{"compound": "cubic Na₂S", "system": "biaxially strained by +1.6% in the (001) plane", "method": "HSE06@PBE", "calculated minimum direct band gap [eV]": 3.275}
{"compound": "C₄Hf₂NbTi", "space_group": "C2/m, monoclinic", "system": "biaxially strained by -0.8% in the (100) plane", "method": "r²SCAN", "largest Hf–ligand distance in the first coordination shell [Å]": 2.301, "strain along the (100) plane normal [%]": 0.405}
{"compound": "Mo₂ReS₈W", "space_group": "Pmm2, orthorhombic", "system": "uniaxial strain ∥ [100]: +3%, transverse dimensions constant", "method": "r2SCAN+D3(BJ)", "density of electronic states g(E) within roughly 0.4 eV on either side of the Fermi level [states/eV per atom]": 0.252, "E(ε) − E(0) [meV per atom]": 6.958, "uniaxial stress σ (positive in tension) [GPa]": 4.186}
{"compound": "PbSe", "system": "two-dimensional structure, ε_biax = -1% in plane", "method": "MACE-MPA-0 (machine-learned potential)", "wavenumber of the lowest-lying optical phonon at the Brillouin zone centre (negative if imaginary) [cm⁻¹]": 35.07}
{"compound": "SiSn", "space_group": "P6₃mc, hexagonal", "method": "GGA-PBEsol", "mean atomic volume [Å^3/atom]": 26.9}
{"compound": "Nd2Li3Ag", "space_group": "R-3m", "method": "WC", "net magnetization [Bohr magnetons per atom]": 1.51}
{"compound": "Hg₅S₂Se₂Te", "space_group": "R3m, rhombohedral", "method": "GGA-PBEsol", "ΔE_f [eV per atom]": -0.16}
{"compound": "BaFe2HfO6", "space_group": "R3", "system": "-3.6% biaxial strain in the (0001) plane", "method": "PBE+U", "net magnetization [Bohr magnetons per atom]": 0.00}
{"compound": "rock-salt GeS", "space_group": "Fm-3m", "system": "at 2.5 GPa", "method": "MS2", "mean atomic volume [Å^3/atom]": 18.8, "experiment": "GeS (Pnma) at ambient pressure: volume 20.48 Å³/atom (diffraction)"}
{"compound": "LiIrAl2", "space_group": "Fm-3m", "system": "on the lattice of LiIrGa2", "method": "GGA-PBEsol", "avg. NN distance r_NN [Å]": 2.612, "mean bond length between the Al site and its 8 nearest neighbours [Å]": 2.612}
{"compound": "O₉Pb₃Ti₂Zr", "space_group": "Pmm2, orthorhombic", "system": "ε_[100] = +0.75%, uniaxial", "method": "DFT-LDA", "E(ε) − E(0) [meV per atom]": 0.383, "uniaxial stress σ (positive in tension) [GPa]": 1.288}
{"compound": "Mo₂Ru", "space_group": "Fm3̄m, cubic", "system": "at 3 GPa", "method": "GGA-PBE", "density of electronic states g(E) within roughly 0.2 eV on either side of the Fermi level [states/eV per atom]": 1.075, "mean Fermi speed [10⁵ m/s]": 4.435}
{"compound": "AlBNP", "space_group": "P6̄m2, hexagonal", "method": "DFT-LDA", "mean atomic volume [Å^3/atom]": 14.0}
{"compound": "MgO₄SnZn", "space_group": "Imma, orthorhombic", "method": "GLLB-SC", "remark": "doubtful", "harmonic average of the effective mass of holes over crystal directions [m₀]": 1.860}
{"compound": "As₄I₄P₂Pb₃", "space_group": "P3m1, trigonal", "method": "PET-OMAD-S (machine-learned potential)", "remark": "without LO-TO splitting", "highest phonon wavenumber at q = 0 (without LO–TO splitting) [cm⁻¹]": 404}
{"compound": "InAlO3", "space_group": "P63/mmc", "method": "r²SCAN", "electron effective mass m* [m₀]": 0.29}
{"compound": "Ge₃Pb", "space_group": "P3m1, trigonal", "system": "in the SnGe₃ lattice", "method": "revPBE+D3(BJ)", "density of electronic states g(E) within roughly 0.2 eV on either side of the Fermi level [states/eV per atom]": 0.145}
{"compound": "Mo₃NbS₆Se₂", "space_group": "Pm, monoclinic", "method": "PBE+D3(BJ)", "ΔE_f [eV per atom]": -0.96}
{"compound": "Ba₂O₆TiZr", "space_group": "P4/mmm, tetragonal", "system": "at 8 GPa", "method": "rigid-ion Morse (force field)", "mean atomic volume [Å^3/atom]": 13.2}
{"compound": "Al₂Si₂Y", "space_group": "P3̄m1, trigonal", "method": "PET-OMat-S (machine-learned potential)", "mean atomic volume [Å^3/atom]": 20.1, "experiment": "volume 20.06 Å³/atom (diffraction)"}
{"compound": "As₂GeS₂Te₂", "space_group": "Cm, monoclinic", "system": "at 4 GPa", "method": "DFT-LDA", "mean atomic volume [Å^3/atom]": 22.5}
{"compound": "MoSe₂Te₂W", "space_group": "P3m1, trigonal", "system": "under biaxial strain of +2% in the (0001) plane, other dimensions fixed", "method": "MS2", "electron effective mass m* [m₀]": 0.83}
{"compound": "O₅Ta₂", "space_group": "Cmmm, orthorhombic", "system": "biaxially strained by -1.6% in the (001) plane", "method": "DFT-LDA", "mean atomic volume [Å^3/atom]": 13.2, "experiment": "unstrained O5Ta2 (Pmmm): volume 12.73 Å³/atom (diffraction)"}
{"compound": "cubic O₃W", "method": "r²SCAN", "remark": "without LO-TO splitting", "highest phonon wavenumber at q = 0 (without LO–TO splitting) [cm⁻¹]": 588}
{"compound": "C₅Si₄Sn", "space_group": "R3m, rhombohedral", "method": "revPBE", "remark": "doubtful: it includes the strain energy of another functional's geometry", "ΔE_f [eV per atom]": 0.07}
{"compound": "Al₂Bi₃In", "space_group": "P3m1, trigonal", "method": "WC", "mean atomic volume [Å^3/atom]": 34.0}
{"compound": "Ba2CeCrS6", "space_group": "P4/mmm", "method": "r2SCAN+rVV10", "spin polarisation near the Fermi level [%]": -0.15, "highest spin magnetic moment among all atomic sites [μ_B]": 2.784}
{"compound": "Pb6SSe2Te3", "space_group": "C2", "system": "+2.4% biaxial strain in the (100) plane", "method": "GGA-PBE", "largest Pb–ligand distance in the first coordination shell [Å]": 3.571, "strain along the (100) plane normal [%]": -1.951}
{"compound": "AuNa₂", "space_group": "I4/mcm, tetragonal", "method": "revPBE", "remark": "doubtful", "density of electronic states g(E) within roughly 0.2 eV on either side of the Fermi level [states/eV per atom]": 0.320}
{"compound": "cubic perovskite Cl₃CsSn", "method": "PET-OMat-S (machine-learned potential)", "longitudinal wave speed c_L in a polycrystal [km/s]": 3.223, "polycrystalline transverse sound velocity [km/s]": 1.673, "θ_D^el [K]": 169.1}
{"compound": "Ge₅N₈Si", "space_group": "I4̄, tetragonal", "method": "PET-MAD-S 1.6 (machine-learned potential)", "mean atomic volume [Å^3/atom]": 10.9}
{"compound": "WCoGe", "space_group": "P-62m", "system": "-2% biaxial strain in the (10-10) plane", "method": "PET-OMat-S (machine-learned potential)", "E(ε) − E(0) [meV per atom]": 12.68, "mean biaxial stress (tension positive) [GPa]": -7.461}